Computed values

Task: estimate the HSEsol result for an atomically thin sheet of zirconium diselenide.
Answer: calculated minimum direct energy gap 1.887 eV

Q: What does PBE+D2 give for AlB3N4 (space group #44) (at p = 2 GPa)?
A: The calculated minimum direct energy gap is 2.619 eV.

Task: estimate the DFT-PBEsol result for BST50 (space group #160) (-1% (0001) biaxial strain).
Answer: calculated minimum direct energy gap 1.999 eV
Experimentally, BaSrTi2O6 (alloy, Pm-3m) has a smallest direct gap of 3.96 eV (film, optical transmittance).

Q: What does HSE06@PBE give for magnesium acetylide (space group #139)?
A: The calculated minimum direct energy gap is 4.766 eV.

Q: What does DFT-PBEsol give for calcium carbonate (space group #167) (at p = 5 GPa)?
A: The calculated minimum direct energy gap is 5.132 eV.

Task: estimate the HSE06@PBE result for SnMgSTe (space group #160) (-0.5% (0001) biaxial strain).
Answer: calculated minimum direct energy gap 1.266 eV

Q: What does DFT-HSE06 give for ZrPdSn (space group F-43m) (-0.75% biaxial strain in the (111) plane)?
A: The calculated minimum direct energy gap is 1.385 eV.

Q: What does GW (G₀W₀@PBE) give for rock-salt CaTe (space group Fm-3m) (+2% uniaxial strain along [001])?
A: The calculated minimum direct energy gap is 3.942 eV.

Q: What does DFT-PBE give for YScInAlO6 (space group #146)?
A: The calculated minimum direct energy gap is 3.862 eV.

Q: What does PBE+D3(BJ) give for β-Ga2O3 (space group C2/m) (-2% biaxial strain in the (100) plane)?
A: The calculated minimum direct energy gap is 2.310 eV.
Experiment gives unstrained Ga2O3 (β, C2/m) a smallest direct gap of 4.9 eV (ARPES).

Q: What does PBE0 give for cubic RbPbI3 (space group Pm-3m)?
A: The calculated minimum direct energy gap is 2.672 eV.

Q: What does DFT-PBEsol give for K3Na2Br5 (space group #139)?
A: The calculated minimum direct energy gap is 4.014 eV.

Task: estimate the HSE06@PBE result for Sn3SiO8 (space group #3).
Answer: calculated minimum direct energy gap 3.485 eV

Task: estimate the HSEsol result for Hg3In2S6 (space group P3m1).
Answer: calculated minimum direct energy gap 0.180 eV

Q: What does GW (G₀W₀@PBE) give for BiNbI8 (space group C2/m)?
A: The calculated minimum direct energy gap is 1.011 eV.

Q: What does GW (G₀W₀@PBE) give for ScInAl2N4 (space group #156) (-1% (10-10) biaxial strain)?
A: The calculated minimum direct energy gap is 2.559 eV.

Task: estimate the HSE06@PBE result for hieratite (potassium hexafluorosilicate) (under uniaxial strain of +0.8% in the [001] direction).
Answer: calculated minimum direct energy gap 9.429 eV
Experiment gives unstrained K2SiF6 (Fm-3m) an optical gap of 9.6 eV (powder, 7.3 K, exciton peak in synchrotron VUV luminescence excitation spectrum).

Q: What does PBE0 give for PbGeSe3 (space group Cm)?
A: The calculated minimum direct energy gap is 0.797 eV.

Q: What does DFT-HSE06 give for cubic barium chloride?
A: The calculated minimum direct energy gap is 6.903 eV.

Q: What does HSE06@PBE give for Zn3S2Se (space group #21) (under uniaxial strain of +1.2% in the [010] direction)?
A: The calculated minimum direct energy gap is 1.915 eV.

Task: estimate the HSE06@PBE result for W2SSe2Te (space group #156).
Answer: calculated minimum direct energy gap 1.245 eV

Task: estimate the DFT-HSE06 result for Si3Ge3N8 (space group #146) (uniaxial ε_[0001] = +4.5%, ε_⊥ = 0).
Answer: calculated minimum direct energy gap 3.934 eV

Q: What does PBE+D3(BJ) give for AlB7N8 (space group P-6m2) (at 2 GPa)?
A: The calculated minimum direct energy gap is 2.418 eV.

Task: estimate the B3LYP result for cubic barium zirconate.
Answer: calculated minimum direct energy gap 5.223 eV
Measurements on BaZrO3 (Pm-3m) find a smallest direct gap of 4.89 eV (cubic perovskite, UV-visible transmittance).